First-principles data

compound; symmetry; expt.; functional; average volume per atom [A^3/atom]
triclinic Hg7InS6Cl5; P-1; volume 25.02 Å³/atom (293 K, diffraction); revTPSS; 27
Cd12Ge17B8O58; P-4; volume 11.02 Å³/atom (293 K, diffraction); vdW-DF-cx; 11
orthorhombic CaBi2; Cmcm; volume 30.82 Å³/atom (diffraction); BLYP; 34
monoclinic KCu4AsS4; P21; volume 19.65 Å³/atom (293 K, diffraction); BEEF-vdW; 21
Ho-211 (BaHo2CuO5); -; volume 13.67 Å³/atom (diffraction); GGA-PBEsol; 13
USi3; Pm-3m; volume 16.44 Å³/atom (diffraction); AM05; 16
orthorhombic CrCl2; Pnnm; volume 22.88 Å³/atom (diffraction); MACE-MPA-0 (a learned potential that was trained on PBE), at its own relaxed structure and not DFT's; 26
calcite-type FeBO3; -; volume 8.95 Å³/atom (diffraction); GGA-PBE; 9
B11 TiAg; P4/nmm; TiAg (P4/mmm): volume 17.17 Å³/atom (diffraction); MACE-MPA-0 (a learned potential that was trained on PBE), at its own relaxed structure and not DFT's; 18
rock-salt SrSe; Fm-3m; volume 30.23 Å³/atom (diffraction); HSEsol; 30
full-Heusler Fe2VSn; -; volume 13.23 Å³/atom (diffraction); HSEsol; 14
Zn3P2S8; P-4n2; volume 21.31 Å³/atom (diffraction); r²SCANh; 21
cubic Ca4Al6WO16; I-43m; volume 14.85 Å³/atom (diffraction); r²SCAN0; 15
CaC2-type LuC2; -; -; HSE; 13
orthorhombic HgCl2; Pnma; volume 27.37 Å³/atom (diffraction); vdW-DF2; 30
fluorite-type LaH2; -; volume 15.09 Å³/atom (diffraction); revPBE+D3; 14
C15 ZrCr2; -; volume 15.65 Å³/atom (diffraction); vdW-DF-cx; 15
MnGeP2; I-42d; -; rVV10; 21
α-KNO3; Pnma; volume 15.96 Å³/atom (298 K, diffraction); HSE06+D3; 15
phenacite-type Ge3N4; -; -; GGA-PBE; 13
Yb-211 (BaYb2CuO5); -; volume 13.28 Å³/atom (diffraction); RPBE; 14
cubic KI; Fm-3m; volume 44.09 Å³/atom (diffraction); LAK; 44
orthorhombic BaZnF4; Cmc21; volume 14.85 Å³/atom (295 K, diffraction); r²SCAN, at 300 K with vibrations; 15
AuCu3-type LaPd3; -; volume 18.98 Å³/atom (diffraction); vdW-DF3-opt2; 18
ε-Cu3Sn; Cmcm; volume 14.27 Å³/atom (293 K, diffraction); r²SCAN; 14
blue vitriol (CuSO4·5H2O); -; volume 8.72 Å³/atom (diffraction); rev-vdW-DF2; 9
ZnO; -; volume 11.90 Å³/atom (293 K, diffraction); HSE06+D3; 12
hexagonal CsTi3Bi5; P6/mmm; -; MS2; 31
cubic Li2S; -; volume 15.62 Å³/atom (diffraction); rev-vdW-DF2; 15
KOs2O6; Fd-3m; volume 14.25 Å³/atom (diffraction); HSE06+D3; 14
α-MoO3; Pnma; volume 12.68 Å³/atom (diffraction); rev-vdW-DF2; 13
tetragonal NaInTe2; I4/mcm; volume 31.53 Å³/atom (diffraction); vdW-DF2; 35